DFT results

* Mn2NH (R-3m), neutral H vacancy, 28-atom cell: HSEsol total magnetic moment per cell 43.68 μB, largest local spin magnetic moment μ_spin 2.948 μB
* Li2GaAlO4 (C2/m): DFT-LDA electron band mass 0.46 mₑ
* SrCaRu2O6 (I-42m): HSE06 hybrid DFT calculated bandgap 0.00 eV
* rutile GeO2 (P42/mnm), (100) surface, 9.0 Å film: LAK calculated minimum direct band gap 2.780 eV [lab value: bulk GeO2 (rutile, P42/mnm): band gap 4.68 eV (10 K, optical absorption)]
* LiOH (P4/nmm), atomically thin sheet, 3L: r2SCAN+D3(BJ) cleavage energy 0.46 J m⁻²
* In2GaAl2As5 (Cm), neutral As-on-Al antisite (site 1 of 2), 30-atom cell, from the pure elements: PW91 (remark: doubtful: it includes the strain energy of another functional's geometry) E_f 2.18 eV
* CsRbSe3 (Cmc21): DFT (PBEsol) E_form -0.81 eV/atom
* IrPt2Ni5Si4 (P3m1): SevenNet-0 (machine-learned potential) E_form -0.52 eV/atom
* Ru3Al2Si (P-3m1): PET-OMAD-S (machine-learned potential) bulk modulus K 222 GPa
* CdCl2 (Pnnm), (001) face, 5.8 Å thick film: r2SCAN meta-GGA surface energy per unit area 0.40 J m⁻²
* InC (P63/mmc), (0001) face, 10.0 Å thick film: WC mean density of states in a window of roughly ±0.2 eV centred on E_F 0.478 states/eV per atom
* Al2NP (R3m), (11-20) face, 5.2 Å thick film: HSE06 hybrid DFT electron affinity (EA) 4.07 eV
* ordered Hg0.5Zn0.5Te (R3m), (11-20) face, 11.1 Å thick film: DFT (PBEsol) valence band maximum below the vacuum level 5.01 eV
* CdMgSSe (Pmm2), P at the S position, substitution level 1/8: r2SCAN meta-GGA substitutional energy 2.96 eV
* fcc Co, (001) face, 20.8 Å thick film: PW91 total magnetic moment per atom 1.65 μB per atom
* TiNiS2 (Imm2), (010) face, 11.2 Å thick film: DFT (PBEsol) surface energy per unit area 1.07 J m⁻²
* orthorhombic LiGaSe2, I at the Se position (site 1 of 2), substitution level 1/16: DFT (PBEsol) substitutional energy 1.31 eV
* ordered PtS0.5Se1.5 (P3m1), Sb at the Se position (site 1 of 3), substitution level 1/12: DFT-LDA (remark: doubtful: it includes the strain energy of another functional's geometry) substitutional energy 0.27 eV
* TaGeC2 (P63mc): DFT-LDA length of lattice vector a 3.251 Å, lattice parameter c 11.22 Å, density 8.979 g/cc, average distance from each atom to its closest neighbor 2.007 Å, shortest interatomic contact 1.974 Å
* Mg3Sn (P63/mmc), (0001) surface, 12.9 Å film: r2SCAN+SOC work function 3.60 eV
* PtCu2 (P21/m), (001) face, 12.8 Å thick film: DFT (PBEsol) mean density of states in a window of roughly ±0.2 eV centred on E_F 0.450 states/eV per atom
* Sr3In6PbAs5 (P3), large pair separation: r2SCAN meta-GGA (remark: doubtful) E(pair) − E(isolated defects) -0.185 eV
* Zr2NiZnAl2 (C2/m), (010) face, 7.6 Å thick film: DFT-LDA work function 3.87 eV
* Ta2NbN3 (P3), Sb at the Nb position (3-fold site), substitution level 1/6: r2SCAN meta-GGA length of lattice vector a 5.247 Å, lattice parameter c 5.797 Å, average distance from the dopant site to its 3 nearest neighbors 2.201 Å, relative change in mean atomic volume 1.097 %
* Si4Ge3C (P-43m): GFN1-xTB (tight binding) mean density of states in a window of roughly ±0.4 eV centred on E_F 0.167 states/eV per atom, E_mix (ref. SiGe and SiC, both F-43m) 138.2 meV per atom
* Pt4Pd (C2/m), (100) face, 12.0 Å thick film: PET-MAD-S 1.6 (machine-learned potential) surface energy per unit area 1.88 J m⁻²
* Tl2CdGeTe4 (I-42m), (100) face, 8.3 Å thick film: r2SCAN meta-GGA valence band maximum below the vacuum level 5.58 eV
* Ti2ZnSi (Pmmm): PET-OMat-S (machine-learned potential) bulk modulus K 124 GPa
* Bi5SbNi6 (R32): DFT (PBEsol) average volume per atom 18.5 Å3/atom
* BiSbSTe2 (C2/m), sheet, 1 layer: DFT-LDA (remark: doubtful: it includes the strain energy of another functional's geometry) E_form -0.20 eV/atom
* AlN (F-43m), (110) face, 9.3 Å thick film: r2SCAN meta-GGA electron affinity (EA) 2.69 eV [lab value: AlN (wurtzite, P63mc): electron affinity 1.9 eV (298 K)]
* ordered BaTe0.25Se0.75 (Pm-3m): DFT (PBEsol) E_form -1.95 eV/atom